Calculated properties

With PBEsol+D3, we obtain for hexagonal Li3P [No. 194] ((0001) plane strained biaxially by +2%) (remark: without LO-TO splitting) a highest phonon wavenumber at q = 0 (without LO–TO splitting) of 507 cm^-1. With DFT (PBEsol), we obtain for TiW2 [I4/mmm] (remark: without LO-TO splitting) a highest phonon wavenumber at q = 0 (without LO–TO splitting) of 267 cm^-1. Calculations on chalcopyrite TlCuSe2 with DFT (PBEsol) (remark: without LO-TO splitting) yield a highest phonon wavenumber at q = 0 (without LO–TO splitting) of 203 cm^-1. Calculations on TaVN2 [No. 44] with r2SCAN meta-GGA (remark: without LO-TO splitting) yield a highest phonon wavenumber at q = 0 (without LO–TO splitting) of 664 cm^-1. With DFT (PBEsol), we obtain for AlB2-type ScB2 (remark: without LO-TO splitting) a highest phonon wavenumber at q = 0 (without LO–TO splitting) of 768 cm^-1. Calculations on hexagonal-diamond Ge [P63/mmc] (at 1.5 GPa) with DFT (PBEsol) (remark: without LO-TO splitting) yield a highest phonon wavenumber at q = 0 (without LO–TO splitting) of 293 cm^-1. Experiment gives Ge (4-layer polytype, P63/mmc) at ambient pressure a highest zone-centre phonon of 299 cm⁻¹ (powder, Raman). Calculations on Al3W2 [No. 139] with r2SCAN meta-GGA (remark: without LO-TO splitting) yield a highest phonon wavenumber at q = 0 (without LO–TO splitting) of 365 cm^-1. With PBE+rVV10L, we obtain for fluorite-type CoSi2 [No. 225] (under uniaxial strain of -0.75% in the [001] direction) (remark: without LO-TO splitting) a highest phonon wavenumber at q = 0 (without LO–TO splitting) of 338 cm^-1. Calculations on Zr2RuB [P63/mmc] with r2SCAN meta-GGA (remark: without LO-TO splitting) yield a highest phonon wavenumber at q = 0 (without LO–TO splitting) of 525 cm^-1. Calculations on AlB2-type NbB2 [No. 191] with DFT (PBEsol) (remark: without LO-TO splitting) yield a highest phonon wavenumber at q = 0 (without LO–TO splitting) of 809 cm^-1. With DFT-LDA, we obtain for Hg2Ir [No. 123] (remark: without LO-TO splitting) a highest phonon wavenumber at q = 0 (without LO–TO splitting) of 195 cm^-1. Calculations on PdTi [P4/mmm] with DFT (PBEsol) (remark: without LO-TO splitting) yield a highest phonon wavenumber at q = 0 (without LO–TO splitting) of 232 cm^-1.